[HSE06] Rb2CuCl4 (Cmce): compression modulus = 14 GPa
[optB86b-vdW] rock-salt KF: compression modulus = 34 GPa [observed: bulk modulus = 29.3 GPa (NaCl type, mean cation polyhedral modulus, equals crystal's by symmetry)]
[rVV10, Reuss's bound, as under hydrostatic pressure] α-SnSe (Pnma): compression modulus = 28 GPa [observed: bulk modulus = 31.1 GPa (alpha-SnSe, GeS type, orthorhombic Pnma, synchrotron powder XRD in DAC)]
[PBE+U] half-Heusler TiCoSb (F-43m): compression modulus = 143 GPa
[PET-OMat, Reuss's bound at 300 K, on a structure that the potential relaxed and DFT didn't] BaMgF4 (Cmc21): compression modulus = 52 GPa [observed: bulk modulus = 60.65 GPa (orthorhombic, 293 K, adiabatic, Hill average of measured single-crystal constants, ultrasonic pulse)]
[vdW-DF-cx] pyrochlore La2Zr2O7: compression modulus = 168 GPa [observed: bulk modulus = 171 GPa (pyrochlore, 298 K, value for fully dense material, ultrasonic pulse-echo)]
[BEEF-vdW] Ti2SnC MAX phase (P63/mmc): compression modulus = 134 GPa [observed: bulk modulus = 152 GPa (211 MAX phase, hexagonal, powder, 300 K, high-pressure synchrotron XRD in DAC)]
[HSE06] gray tin (Sn): compression modulus = 44 GPa [observed: bulk modulus = 42.6 GPa (α (diamond cubic))]
[HSE06+D3] Re2C (P63/mmc): compression modulus = 476 GPa [observed: bulk modulus = 375 GPa (single crystal, single-crystal XRD under compression)]
[r2SCAN, Reuss's bound at 300 K] otavite (CdCO3): compression modulus = 95 GPa [observed: bulk modulus = 97 GPa]
[SCAN, Reuss's bound, as under hydrostatic pressure] 1T-TiSe2 (P-3m1): compression modulus = 22 GPa
[r2SCAN+rVV10] galena (PbS) (Fm-3m): compression modulus = 61 GPa [observed: bulk modulus = 52.9 GPa]
[BLYP] FeAl (Pm-3m): compression modulus = 162 GPa [observed: bulk modulus = 152 GPa (B2)]
[r2SCAN, Reuss's bound at 300 K] GdAlO3 perovskite (Pnma): compression modulus = 194 GPa [observed: bulk modulus = 191 GPa (orthorhombic perovskite, single crystal, single-crystal XRD)]
[LAK] HgIn2Te4 (I-42m): compression modulus = 26 GPa [observed: bulk modulus = 29.9 GPa (defect stannite, single crystal, 77 K, ultrasonic)]
[vdW-DF-cx] PrRu4P12 (Im-3): compression modulus = 174 GPa [observed: bulk modulus = 207 GPa (filled skutterudite)]
[LAK] Rh (Fm-3m): compression modulus = 223 GPa [observed: bulk modulus = 271 GPa (fcc)]
[B3LYP] chalcopyrite ZnGeAs2: compression modulus = 60 GPa
[r2SCAN+rVV10] EuO (Fm-3m): compression modulus = 110 GPa [observed: bulk modulus = 110 GPa]
[LDA] sillenite-type Bi12SiO20: compression modulus = 72 GPa [observed: bulk modulus = 63 GPa (powder, synchrotron X-ray diffraction under pressure)]
[optB88-vdW] NbIr (P4/mmm): compression modulus = 261 GPa [observed: bulk modulus = 301 GPa (CuAu type)]
[PET-MAD, Reuss's bound at 300 K, on a structure that the potential relaxed and DFT didn't] scheelite-type BaWO4 (I41/a): compression modulus = 58 GPa [observed: bulk modulus = 52 GPa (scheelite, 300 K, powder x-ray diffraction under pressure)]
[vdW-DF2] CaCu5-type LaNi5: compression modulus = 112 GPa [observed: bulk modulus = 137.4 GPa (ultrasound)]
[OFR2] Pd: compression modulus = 195 GPa [observed: bulk modulus = 180.8 GPa (298 K, isothermal)]